Calculated properties

At the PBEsol0 level, a substitutional nitrogen impurity at the oxygen site (N_O) (site 2 of 10) in Ta3VO10 [Pm, monoclinic] (x_N = 10%) shows a theoretical max. energy gap near EF of 2.055 eV, a theoretical energy gap between occupied and unoccupied states of 2.055 eV, a total spin magnetic moment of the cell of 1 Bohr magnetons and a largest local magnetic moment (spin contribution) of 0.634 Bohr magnetons. According to LAK, a neutral nitrogen vacancy (V_N) (site 3 of 8) in Ge5SiN8 [Pm, monoclinic] (28-atom host supercell) (remark: doubtful) has a theoretical max. energy gap near EF of 1.162 eV. At the DFT (LDA) level, a neutral oxygen interstitial defect (O_i) in SnPtSSe3 [Pm, monoclinic] (24-atom host supercell) shows a theoretical max. energy gap near EF of 0.205 eV and a theoretical energy gap between occupied and unoccupied states of 0.205 eV. According to DFT (LDA), Al substituting for Ge (site 1 of 2) in ScGe2SbTe5 [P3m1] (1 in 8) has a theoretical max. energy gap near EF of 0.298 eV and a theoretical energy gap between occupied and unoccupied states of 0.000 eV. According to DFT (r2SCAN), a neutral sulfur vacancy (V_S) (next to 1 Cd and 3 Hg) in Hg3Zn2CdS3Se3 [P31m, trigonal] (36-atom host supercell) has a theoretical max. energy gap near EF of 1.057 eV and a theoretical energy gap between occupied and unoccupied states of 1.057 eV. At the DFT-PBEsol level, a substitutional aluminum impurity at the silicon site (Al_Si) in HgZnSiSe4 [I-4, tetragonal] (1-in-5 replacement) shows a theoretical max. energy gap near EF of 1.039 eV and a theoretical energy gap between occupied and unoccupied states of 0.000 eV. Experimentally, Si0.5Ge0.5 (alloy, amorphous) has an optical gap of 1.45 eV (film, hydrogenated a-Si,Ge:H, about 50 at.% Ge, glow discharge, Tauc plot). According to hybrid DFT (HSE06), SiGe [Pm, monoclinic] has a theoretical max. energy gap near EF of 0.911 eV and a theoretical energy gap between occupied and unoccupied states of 0.911 eV. At the MS2 level, Ge3Si3N8 [R3] shows a theoretical max. energy gap near EF of 3.413 eV and a theoretical energy gap between occupied and unoccupied states of 3.413 eV. At the hybrid DFT (HSE06) level, ScB3O6 [C2, monoclinic] shows a theoretical max. energy gap near EF of 6.176 eV and a theoretical energy gap between occupied and unoccupied states of 6.176 eV. At the r²SCAN0 level, a substitutional silicon impurity at the aluminum site (Si_Al) in KAlGeO4 [P31c, trigonal] (x_Si = 25%) shows a theoretical max. energy gap near EF of 2.839 eV, a theoretical energy gap between occupied and unoccupied states of 2.356 eV, a total spin magnetic moment of the cell of 0.999 Bohr magnetons and a largest local magnetic moment (spin contribution) of 0.274 Bohr magnetons. According to SCAN, a substitutional iodine impurity at the bromine site (I_Br) in matlockite-type PbFBr (1-in-8 replacement) has a theoretical max. energy gap near EF of 2.682 eV and a theoretical energy gap between occupied and unoccupied states of 2.682 eV. At the DFT-PBE level, Br substituting for S in Al2CS [R3m] (1 in 7) shows a theoretical max. energy gap near EF of 0.827 eV and a theoretical energy gap between occupied and unoccupied states of 0.000 eV. As measured, GaTe0.5Se0.5 (alloy, monoclinic, C2/m) has a band gap of 1.8 eV (nanostructure, photoluminescence). At the r²SCAN+D3(BJ) level, a neutral lithium interstitial defect (Li_i) in Ga2TeSe [P-6m2, hexagonal] (32-atom host supercell) shows a theoretical max. energy gap near EF of 0.678 eV and a theoretical energy gap between occupied and unoccupied states of 0.000 eV. According to DFT-PBEsol, a substitutional indium impurity at the barium site (In_Ba) in Ba2GaTaO6 [Fm-3m, cubic] (1-in-8 replacement) has a theoretical max. energy gap near EF of 2.503 eV and a theoretical energy gap between occupied and unoccupied states of 0.000 eV. Measurements on HfTiO4 (orthorhombic, Pbcn) find an optical gap of 3.42 eV (film, annealed, indirect allowed transition, XPS Hf:Ti 0.38:0.62, optical absorption). According to hybrid DFT (HSE06), a substitutional niobium impurity at the titanium site (Nb_Ti) in HfTiO4 [P2_12_12, orthorhombic] (1-in-4 replacement) has a theoretical max. energy gap near EF of 3.462 eV, a theoretical energy gap between occupied and unoccupied states of 0.494 eV, a total spin magnetic moment of the cell of 1 Bohr magnetons and a largest local magnetic moment (spin contribution) of 0.661 Bohr magnetons. According to hybrid DFT (HSE06), Ge3N4 [P31c] has a theoretical max. energy gap near EF of 4.050 eV and a theoretical energy gap between occupied and unoccupied states of 4.050 eV. At the DFT-PBEsol level, Pb substituting for In (site 1 of 4) in In2GaAlAs2P2 [P1] (1 in 8) shows a theoretical max. energy gap near EF of 0.304 eV and a theoretical energy gap between occupied and unoccupied states of 0.000 eV. As measured, undoped SnO2 (rutile, P42/mnm) has a band gap of 3.8 eV (powder, UV-vis-NIR diffuse reflectance). According to HSE06@PBE, a substitutional silicon impurity at the tin site (Si_Sn) in tetragonal rutile SnO2 (1-in-8 replacement) has a theoretical max. energy gap near EF of 2.903 eV and a theoretical energy gap between occupied and unoccupied states of 2.903 eV. At the DFT-PBEsol level, a substitutional aluminum impurity at the tin site (Al_Sn) in wurtzite SnC (1-in-18 replacement) shows a theoretical max. energy gap near EF of 1.113 eV and a theoretical energy gap between occupied and unoccupied states of 0.000 eV. Measurements on Li2CdGeSe4 (orthorhombic) find a band gap of 2.5 eV. At the r²SCAN+D3(BJ)-ATM level, Li2CdGeSe4 [I-42m, tetragonal] shows a theoretical max. energy gap near EF of 1.921 eV and a theoretical energy gap between occupied and unoccupied states of 1.921 eV. In the lab, undoped AlP (F-43m) shows a band gap of 2.45 eV (300 K, indirect). According to hybrid DFT (HSE06), a neutral phosphorus vacancy (V_P) in 2H-AlP (36-atom host supercell) (remark: doubtful) has a theoretical max. energy gap near EF of 1.693 eV and a total spin magnetic moment of the cell of 1 Bohr magnetons. In experiments on BaHgGeSe4 (Ama2), the band gap is 2.49 eV (orthorhombic). At the PBE+D3(BJ) level, BaHgGeSe4 [Ama2, orthorhombic] shows a theoretical max. energy gap near EF of 1.606 eV and a theoretical energy gap between occupied and unoccupied states of 1.606 eV. According to DFT-PBE, Mg2ZnO3 [P-3m1, trigonal] has a theoretical max. energy gap near EF of 3.043 eV and a theoretical energy gap between occupied and unoccupied states of 3.043 eV. According to DFT-PBE, a neutral cesium vacancy (V_Cs) in cubic CsO4Cl [F-43m, cubic] (24-atom host supercell) has a theoretical max. energy gap near EF of 5.475 eV and a theoretical energy gap between occupied and unoccupied states of 0.000 eV. Measurements on unstrained WS2 (2H, P63/mmc) find a band gap of 1.35 eV (bulk). According to DFT (LDA), tungstenite (WS2) [P6_3/mmc, hexagonal] (+3% biaxial strain in the (0001) plane) has a theoretical max. energy gap near EF of 0.492 eV and a theoretical energy gap between occupied and unoccupied states of 0.492 eV. According to DFT (r2SCAN), Sc4AlInN6 [C2/m, monoclinic] has a theoretical max. energy gap near EF of 1.317 eV and a theoretical energy gap between occupied and unoccupied states of 1.317 eV. At the HSE06@PBE level, a substitutional arsenic impurity at the selenium site (As_Se) (site 5 of 5) in a sheet of Ga6Se5S (1-in-15 replacement) shows a theoretical max. energy gap near EF of 1.667 eV, a theoretical energy gap between occupied and unoccupied states of 0.692 eV, a total spin magnetic moment of the cell of 1 Bohr magnetons and a largest local magnetic moment (spin contribution) of 0.185 Bohr magnetons. Measurements on Ga5PAs4 (alloy, F-43m) find a band gap of 1.62 eV (300 K). At the r²SCAN+D4 level, Ga5PAs4 [Cm, monoclinic] shows a theoretical max. energy gap near EF of 1.296 eV and a theoretical energy gap between occupied and unoccupied states of 1.296 eV. At the HSE06@PBE level, a neutral Se vacancy (site 1 of 3) in InGa3TeSe3 [P3m1] (under -2.4% of biaxial strain in the (0001) plane (on the ordered crystal's own axes), 32-atom cell) shows a theoretical max. energy gap near EF of 0.590 eV and a theoretical energy gap between occupied and unoccupied states of 0.590 eV. According to HSEsol, a neutral scandium-on-aluminum antisite defect (Sc_Al) in ScAlSb2 [R3m, rhombohedral] (28-atom host supercell) has a theoretical max. energy gap near EF of 1.645 eV and a theoretical energy gap between occupied and unoccupied states of 1.645 eV. According to DFT (LDA), a neutral oxygen vacancy (V_O) (site 8 of 8) in Mg2CdZnO4 [P1, triclinic] (32-atom host supercell) has a theoretical max. energy gap near EF of 1.148 eV and a theoretical energy gap between occupied and unoccupied states of 1.148 eV. Measurements on Mg0.5Zn0.5O (alloy) find a band gap of 4.5 eV (film). According to r²SCAN+rVV10, a substitutional aluminum impurity at the magnesium site (Al_Mg) in MgZnO2 [R3m, rhombohedral] (x_Al = 14.3%) has a theoretical max. energy gap near EF of 2.014 eV and a theoretical energy gap between occupied and unoccupied states of 0.000 eV.